1. GaS (P6₃/mmc), atoms initially in the NiAs-type arrangement: PBEsol (remark: doubtful) average DOS within approximately ±0.2 eV of the Fermi level 0.295 states/eV per atom, structural energy difference relative to the Pnnm form 190.1 meV atom⁻¹
2. Sr₂Cu₂ZnO₂S₂ (I4/mmm): HSE06 cell length a 4.013 Å, cell parameter along the c axis 17.81 Å, calculated density 5.373 g/cm³, mean nearest-neighbour (NN) spacing 2.323 Å [experimental value: a = 4.008, c = 17.72 Å (powder X-ray diffraction)]